DFT results

Task: estimate the GGA-PBEsol result for Ni2Pt2Co2FeMn [P4mm] (m/n superlattice, m = 1, n = 1).
Answer: DOS within ~0.4 eV of E_F 0.985 states/eV per atom, spin polarisation of the electronic states near the Fermi level -22.07 % and largest single-site spin moment (m_max) 3.294 Bohr magnetons

Q: What does DFT-LDA give for CuGeO2 [P3m1] (remark: doubtful: the average over energy may be far from the value at the Fermi level itself, and can even change the other way)?
A: The DOS within ~0.4 eV of E_F is 0.550 states/eV per atom.

Task: estimate the GGA-PBE result for ordered Ta0.5Nb0.5N [P-3m1].
Answer: DOS within ~0.4 eV of E_F 0.193 states/eV per atom

Task: estimate the r2SCAN meta-GGA result for tetragonal strontium disilicide.
Answer: DOS within ~0.4 eV of E_F 0.281 states/eV per atom

Q: What does PBE+D3(BJ) give for MoTiSe2S2 [P3m1] (m/n superlattice, m = 4, n = 4)?
A: The DOS within ~0.4 eV of E_F is 0.342 states/eV per atom.

Q: What does GGA-PBE give for Nb3Ta3As2P4 [Imm2] (m/n superlattice, m = 1, n = 1)?
A: The DOS within ~0.4 eV of E_F is 0.239 states/eV per atom.

Task: estimate the GGA-PBE result for B2 MgLi [Pm-3m].
Answer: DOS within ~0.4 eV of E_F 0.411 states/eV per atom, G_VRH 16.91 GPa, Young's modulus (Voigt–Reuss–Hill average) 41.57 GPa, C11 35.90 GPa, C12 20.46 GPa and C44 28.38 GPa

Q: What does LAK give for NiPdFe2 [P4/mmm]?
A: The DOS within ~0.4 eV of E_F is 0.544 states/eV per atom, the spin polarisation of the electronic states near the Fermi level is -56.63 % and the largest single-site spin moment (m_max) is 3.088 Bohr magnetons.

Task: estimate the DFT-LDA result for In2NaLiO2 [P4/mmm] (1 + 1 superlattice) (remark: doubtful: the k-mesh, or the interpolation on it, may be too coarse).
Answer: DOS within ~0.4 eV of E_F 0.215 states/eV per atom

Q: What does GGA-PBEsol give for WFe [P4/mmm] (m/n superlattice, m = 3, n = 3)?
A: The DOS within ~0.4 eV of E_F is 0.790 states/eV per atom, the spin polarisation of the electronic states near the Fermi level is -14.51 %, the largest single-site spin moment (m_max) is 2.526 Bohr magnetons, the isotropically averaged Drude plasma energy is 4.475 eV, the ω_p (basal plane) is 4.550 eV and the ħω_p,c is 4.322 eV.

Task: estimate the GGA-PBE result for CsCl-type AgLi [Pm-3m].
Answer: DOS within ~0.4 eV of E_F 0.298 states/eV per atom, G_VRH 14.02 GPa, Young's modulus (Voigt–Reuss–Hill average) 37.84 GPa, C11 47.33 GPa, C12 39.09 GPa and C44 29.78 GPa

Task: estimate the GGA-PBE result for SrPt2 [Fd-3m] (remark: doubtful).
Answer: DOS within ~0.4 eV of E_F 0.561 states/eV per atom

Task: estimate the GGA-PBE result for CoPtCu2 [P4mm].
Answer: DOS within ~0.4 eV of E_F 0.804 states/eV per atom, spin polarisation of the electronic states near the Fermi level -51.21 % and largest single-site spin moment (m_max) 1.748 Bohr magnetons

Task: estimate the GGA-PBEsol result for PtNiCo2Si4 [Pmm2] (m/n superlattice, m = 1, n = 1) (remark: doubtful).
Answer: DOS within ~0.4 eV of E_F 0.449 states/eV per atom

Q: What does GGA-PBE give for Cu3NiIr4 [P2]?
A: The DOS within ~0.4 eV of E_F is 1.120 states/eV per atom.

Q: What does r2SCAN meta-GGA give for ordered Zn0.5Cd0.5TiCSe [Pmm2] (m/n superlattice, m = 1, n = 1)?
A: The DOS within ~0.4 eV of E_F is 0.106 states/eV per atom.

Task: estimate the rev-vdW-DF2 result for half-Heusler SnCuMg.
Answer: DOS within ~0.4 eV of E_F 0.342 states/eV per atom

Q: What does r2SCAN meta-GGA give for CoRh [P4/mmm] (1 + 1 superlattice)?
A: The DOS within ~0.4 eV of E_F is 0.915 states/eV per atom, the spin polarisation of the electronic states near the Fermi level is -46.42 % and the largest single-site spin moment (m_max) is 2.177 Bohr magnetons.

Task: estimate the GGA-PBE result for Nb2VTaN4 [Pmm2] (m/n superlattice, m = 1, n = 1).
Answer: DOS within ~0.4 eV of E_F 0.137 states/eV per atom

Task: estimate the r2SCAN meta-GGA result for molybdenum mononitride [P63/mmc].
Answer: DOS within ~0.4 eV of E_F 0.380 states/eV per atom

Task: estimate the r²SCAN+rVV10 result for hcp lutetium.
Answer: DOS within ~0.4 eV of E_F 1.448 states/eV per atom

Q: What does GGA-PBE give for tungsten?
A: The DOS within ~0.4 eV of E_F is 0.473 states/eV per atom, the isotropically averaged Drude plasma energy is 7.431 eV and the bulk resistivity × MFP, directional mean is 8.545 10⁻¹⁶ Ω m².
Experimentally, it has a plasma energy of 7 eV (infrared surface-wave interferometry). Experimentally, W (Im-3m) has a product of resistivity and mean free path of 10.1 10⁻¹⁶ Ω m² (film, by Fuchs' model, Fuchs-Sondheimer fit of resistivity against thickness).

Q: What does GGA-PBEsol give for AlGaCO [P3m1] (remark: doubtful)?
A: The DOS within ~0.4 eV of E_F is 0.108 states/eV per atom.

Task: estimate the rVV10 result for NbTaCS [Imm2] (remark: doubtful: the average over energy may be far from the value at the Fermi level itself, and can even change the other way).
Answer: DOS within ~0.4 eV of E_F 0.178 states/eV per atom

Q: What does MS2 give for VZrSiGe [Pmm2]?
A: The DOS within ~0.4 eV of E_F is 0.740 states/eV per atom.

Task: estimate the GGA-PBE result for PdNiSiGe [Pm] (1 + 1 superlattice).
Answer: DOS within ~0.4 eV of E_F 0.309 states/eV per atom

Task: estimate the GGA-PBE result for ordered PtGe0.5Si0.5 [Pmc21].
Answer: DOS within ~0.4 eV of E_F 0.267 states/eV per atom

Task: estimate the DFT-LDA result for MoNbS4 [Cm] (remark: doubtful).
Answer: DOS within ~0.4 eV of E_F 0.436 states/eV per atom

Task: estimate the r2SCAN meta-GGA result for ordered Cd0.5Hg0.5As2 [F222] (m/n superlattice, m = 1, n = 1).
Answer: DOS within ~0.4 eV of E_F 0.084 states/eV per atom

Q: What does GGA-PBE give for PtAg [Pmmn] (m/n superlattice, m = 4, n = 4)?
A: The DOS within ~0.4 eV of E_F is 0.764 states/eV per atom.

Q: What does GGA-PBE give for Zr3CN [R-3]?
A: The DOS within ~0.4 eV of E_F is 0.612 states/eV per atom.

Task: estimate the GGA-PBEsol result for ordered Sr0.5Ca0.5 [Pmmm] (m/n superlattice, m = 3, n = 3).
Answer: DOS within ~0.4 eV of E_F 1.211 states/eV per atom, isotropically averaged Drude plasma energy 2.030 eV and bulk resistivity × MFP, directional mean 34.31 10⁻¹⁶ Ω m²